MgZn3Sn2O8 in R-3m by rigid-ion Morse (force field) -> bulk elastic modulus 156 GPa
L12 Au$_3$Pt by PBE -> bulk elastic modulus 162 GPa
tetragonal NbN in I4$_1$md by PBE -> bulk elastic modulus 313 GPa; vs experiment: NbN (hexagonal epsilon-NbN, P63/mmc): bulk modulus 360 GPa (powder, synchrotron XRD in diamond-anvil cell)
monoclinic CuAuNi$_2$Fe$_2$ in Pm by PET-OMat-S (machine-learned potential) -> bulk elastic modulus 155 GPa
trigonal ordered Na$_{0.5}$Li$_{2.5}$Sb in P3m1 by MACE-MPA-0+D3(BJ) (machine-learned potential) -> bulk elastic modulus 32 GPa
hexagonal Co$_6$TiSi$_6$ in P6/mmm by PET-OMat-S (machine-learned potential) -> bulk elastic modulus 204 GPa
tetragonal ordered Zn$_{0.5}$Cd$_{0.5}$O in P4/mmm by MACE-MPA-0 (machine-learned potential) -> bulk elastic modulus 146 GPa
hexagonal ordered Hf$_{0.25}$Zr$_{0.75}$N in P$\bar{6}$m2 by PET-OMAD-S (machine-learned potential) -> bulk elastic modulus 230 GPa
orthorhombic NbTa$_2$Si$_6$ in C222 by PET-OMat-S (machine-learned potential) -> bulk elastic modulus 178 GPa
LiCo3Fe3Si4 in R3m by PET-OMat-S (machine-learned potential) -> bulk elastic modulus 177 GPa
cubic ordered PbTe$_{0.75}$S$_{0.25}$ in Pm$\bar{3}$m by PET-OMat-S (machine-learned potential) -> bulk elastic modulus 43 GPa
CsRb3Se6 in Cm by MACE-MPA-0 (machine-learned potential) (remark: doubtful: it relaxed to a cell whose proportions differ from the given one's by over 8%) -> bulk elastic modulus 13 GPa
hexagonal W$_2$TaN$_3$ in P$\bar{6}$m2 by PBE -> bulk elastic modulus 361 GPa
trigonal SnGe$_2$SeTe$_2$ in P3m1 by PBEsol -> bulk elastic modulus 45 GPa
cubic ordered Al$_{0.25}$In$_{0.75}$N in P$\bar{4}$3m by r2SCAN+D3(BJ) -> bulk elastic modulus 159 GPa
SnSi2CGe2 in P3m1 by PET-MAD-S 1.6 (machine-learned potential) -> bulk elastic modulus 86 GPa
rhombohedral ordered Sn$_{0.0625}$Ge$_{0.0625}$Si$_{0.875}$ in R3 by GFN1-xTB (tight binding) -> bulk elastic modulus 78 GPa
fcc Pt by r2SCAN -> bulk elastic modulus 273 GPa; vs experiment: bulk modulus 282.7 GPa (298 K)
monoclinic ScY$_2$NaS$_4$ in C2/m by PET-OMat-S (machine-learned potential) -> bulk elastic modulus 73 GPa
cubic Li$_{12}$Hg$_3$Ag in Pm$\bar{3}$m by SevenNet-l3i5 (machine-learned potential) -> bulk elastic modulus 21 GPa
monoclinic BaPCl in Cc by PBEsol -> bulk elastic modulus 34 GPa
monoclinic Al$_5$Ag in P2/m by PET-OMat-S (machine-learned potential) -> bulk elastic modulus 81 GPa
tetragonal Ni$_3$Pd in P4/mmm by PET-OMat-S (machine-learned potential) -> bulk elastic modulus 186 GPa
orthorhombic ordered Sn$_{0.25}$Ge$_{0.125}$Si$_{0.625}$ in Amm2 by PET-OMat-S (machine-learned potential) -> bulk elastic modulus 66 GPa
tetragonal ordered HfGe$_{0.5}$Si$_{0.5}$O$_4$ in I$\bar{4}$ by MACE-MPA-0+D3(BJ) (machine-learned potential) -> bulk elastic modulus 234 GPa
orthorhombic Al$_3$YN$_4$ in Cmmm by r2SCAN -> bulk elastic modulus 230 GPa
monoclinic HfGeSi$_4$N$_8$ in Pm by MACE-MPA-0+D3(BJ) (machine-learned potential) (remark: doubtful: the cell is unstable against strain in DFT) -> bulk elastic modulus 199 GPa
CoPdPtNi in Pm by EAM (force field) -> bulk elastic modulus 208 GPa
monoclinic Sc$_4$Y$_3$N$_7$ in C2/m by PET-OMat-S (machine-learned potential) -> bulk elastic modulus 171 GPa
orthorhombic Pt$_4$Pd$_2$Ge$_3$ in Amm2 by PET-OMAD-S (machine-learned potential) -> bulk elastic modulus 191 GPa
ZB GaAs by PBE+D3 -> bulk elastic modulus 68 GPa; vs experiment: bulk modulus 75 GPa (cubic)
MgZnO2 in P-4m2 by PBEsol -> bulk elastic modulus 131 GPa